Computed values

When tetragonal Rb2Al2PbSn (space group P4mm, #99) is calculated with r2SCAN (remark: doubtful), the average DOS within approximately ±0.2 eV of the Fermi level is 0.169 states/eV per atom.
When trigonal Fe2Co3Pt (space group P-3m1, #164) is calculated with EAM (force field), the elastic constant C44 is 68.83 GPa, the Poisson's ratio νH in the Hill approximation is 0.345, the longitudinal sound speed in the polycrystalline material is 5.373 km/s, the aggregate shear-wave velocity VS is 2.615 km/s and the θD from the mean sound velocity is 388.4 K.
When HfZrVS6 (space group Cm) (spins alternating (010) planes) is calculated with LDA (remark: doubtful: it includes the strain energy of another functional's geometry), the ΔE with respect to the FM-initialized state is 16.27 meV per V atom.
We ran LDA on monoclinic SbSe2 (space group C2/m, #12) and found that its theoretical smallest direct gap is 0.640 eV.
When tetragonal SrMnSn (space group P4/nmm, #129) (pressurized to 1 GPa) is calculated with r2SCAN, the highest spin moment of any atom is 4.123 μB.
When monoclinic MgZnTe2O8 (space group P2, #3) is calculated with rSCAN (remark: doubtful), the hole conductivity effective mass (directional harmonic mean) is 4.150 m_e.
When Au5Ga3 (space group P4/mmm) (on the lattice of Au5Al3) is calculated with r2SCAN, the average DOS within approximately ±0.2 eV of the Fermi level is 0.274 states/eV per atom.
When chalcopyrite AGS (space group I-42d, #122) ((110) biaxial strain, ε∥ = +1.6%, ε⊥ = 0) is calculated with PBEsol, the effective mass of electrons is 0.13 m_e.
We ran WC on Fe3N (space group P6322) (spins 90° spiral) and found that its highest spin moment of any atom is 1.692 μB and its energy relative to the FM-initialized state is 85.55 meV per Fe atom. As measured, Fe3N (P6322) has an ordered moment of 2 μB (powder, for Fe, SQUID magnetometry).
When rock-salt zinc(II) sulfide is calculated with HSE06, the ΔEf is -0.6 eV/atom. In the lab, ZnS (phase not stated) shows a formation enthalpy of -202.9 kJ/mol, or -1.051 eV/atom (298 K).
When monoclinic ZrNi3Ge2Si2 (space group Pm, #6) (sheared by +1.8% between the [010] and [100] axes) is calculated with MS0, the average DOS within approximately ±0.2 eV of the Fermi level is 0.372 states/eV per atom.
We ran r2SCAN on SiGe7 (space group P-4m2) (at 6 GPa) and found that its a-axis length is 3.902 angstrom, its c-axis length is 11.01 angstrom, its ρ is 5.315 g/cm^3, its average nearest-neighbor distance ⟨dNN⟩ is 2.382 angstrom, its distance from germanium to the closest atom in its first coordination shell is 2.361 angstrom and its d_max from Ge to its first coordination shell is 2.399 angstrom.
We ran GFN1-xTB (tight binding) on cubic tungsten(VI) sulfide (space group Pm-3m, #221) (uniaxially strained by -0.5% along [111]) (remark: doubtful: the k-mesh, or the interpolation on it, may be too coarse) and found that its strain energy is 0.136 meV per atom and its stress along the uniaxial loading direction (positive for tension) is -0.359 GPa.
We ran PBEsol on LuAlB2O6 (space group R-3) (+2.4% biaxial strain in the (0001) plane) and found that its onset of the high-absorption region (α ≥ 10/μm) is 6.006 eV, its reflectivity at 589 nm is 9.810 %, its refractive index n (λ = 589 nm) is 1.912, its extinction coefficient κ (λ = 589 nm) is 0.000, its refractive index n (λ = 193 nm) is 2.586 and its extinction coefficient κ (λ = 193 nm) is 0.298.
We ran Stillinger-Weber (force field) on trigonal Hg2CdSeTe2 (space group P3m1, #156) and found that its VRH shear modulus G is 18.17 GPa, its isotropic Young's modulus in the Voigt–Reuss–Hill (VRH) scheme is 48.13 GPa, its elastic constant C11 is 71.81 GPa, its elastic constant C12 is 33.07 GPa, its elastic constant C13 is 31.39 GPa and its elastic constant C33 is 75.73 GPa.
We ran DSH on orthorhombic Cs3AsO2S2 (space group Imm2, #44) and found that its theoretical smallest direct gap is 5.622 eV.